- BaAu2Ga2 (space group I4/mmm): PET-OMat-S (machine-learned potential) volume per atom 24.0 Å3/atom
- LaCoPoO6 (space group P312), +4.5% biaxial strain in the (0001) plane, other dimensions held: HSE06 hybrid DFT calculated Eg^dir 2.725 eV
- SnCaSSe (space group Pmm2, No. 25): AM05 (remark: doubtful: the gap is so narrow that the bands may be crossed or inverted) calculated energy band gap 0.11 eV
- rubidium vanadium nitride (RbVN₂) (space group Fd-3m, No. 227): PET-OMAD-S (machine-learned potential) bulk elastic modulus 110 GPa
- Y4AsBiSb2 (space group Cmmm): HSE06 hybrid DFT calculated energy band gap 0.00 eV
- RuCu (space group Amm2): AM05 enthalpy of formation 0.29 eV atom⁻¹
- NaCl-type CdS, +1% strain applied along the [111] axis: MACE-MPA-0 (machine-learned potential) energy difference ΔE with respect to the unstrained lattice 0.513 meV atom⁻¹, uniaxial stress (+ tensile, − compressive) 0.794 GPa
- Hf₄C₃N (space group P4/mmm, No. 123): HSE12 DOS near EF (about ±0.2 eV) 0.131 states/eV per atom
- KIBr₂ (space group R-3m, No. 166): GGA-PBEsol calculated energy band gap 1.68 eV
- ZnNbCu4 (space group F-43m): r2SCAN meta-GGA DOS near EF (about ±0.2 eV) 0.763 states/eV per atom
- MgNa₂SiTe₄ (space group I-42m, No. 121): r2SCAN+D4 electron effective mass m* 0.34 m₀
- GeSc₂STe₃ (space group R3m, No. 160): rVV10 lowest zone-centre optic mode frequency (negative when imaginary) 33.01 1/cm
- yttrium zinc germanide (YZn₂Ge) (space group P4/mmm, No. 123): PET-OMAD-S (machine-learned potential) volume per atom 18.2 Å3/atom
- Ag2Zn3 (space group R-3m): PET-MAD-S 1.6 (machine-learned potential) lowest zone-centre optic mode frequency (negative when imaginary) 86.19 1/cm
- Ta2NbWRu2 (space group Cmmm), +3% uniaxial strain along [001]: r2SCAN meta-GGA volume per atom 16.2 Å3/atom
- hafnium zirconium oxide (HfZr₃O) (space group Pm-3m, No. 221): GGA-PBEsol enthalpy of formation -1.19 eV atom⁻¹
- LiAg2In3O6 (space group C2/m): DSH calculated Eg^dir 2.925 eV
- rhombohedral double perovskite BiBa₂SbO₆: HSE06 hybrid DFT density 7.457 g/cm^3, mean distance to the closest neighbouring atom 2.179 Å, lattice parameter a 6.066 Å, c 14.70 Å, avg. distance from Bi to its 6 NNs 2.318 Å, avg. distance from Sb to its 6 NNs 1.996 Å [lab value: a = 6.057, c = 14.781 Å (diffraction)]
- Li5PS (space group P4/mmm): SOGGA volume per atom 13.7 Å3/atom
- barium nickel zinc chloride (BaNiZnCl₆) (space group P312, No. 149): HSE06 hybrid DFT net spin moment 0.22 Bohr magnetons per atom
- HfTi2C3 (space group P-3m1), at 10 GPa: HSE06 hybrid DFT calculated energy band gap 0.00 eV
- chalcopyrite GaLiSe₂: GW (G₀W₀@r2SCAN) calculated energy band gap 3.76 eV [lab value: band gap 3.4 eV (powder, optical band gap)]
- calcium platinum selenide (Ca₂PtSe) (space group P4/mmm, No. 123): r2SCAN meta-GGA density 5.764 g/cm^3, mean distance to the closest neighbouring atom 2.942 Å, lattice parameter a 4.161 Å, c 5.895 Å, mean distance d_avg of the 6 nearest atoms from the Ca site 2.944 Å
- ordered Hf₀.₅Ti₀.₅Te₂ (space group P2/m, No. 10), at a pressure of 4.5 GPa: r2SCAN+D3(BJ) maximum first-shell bond length around titanium 2.759 Å, (V − V0)/V0 -10.38 %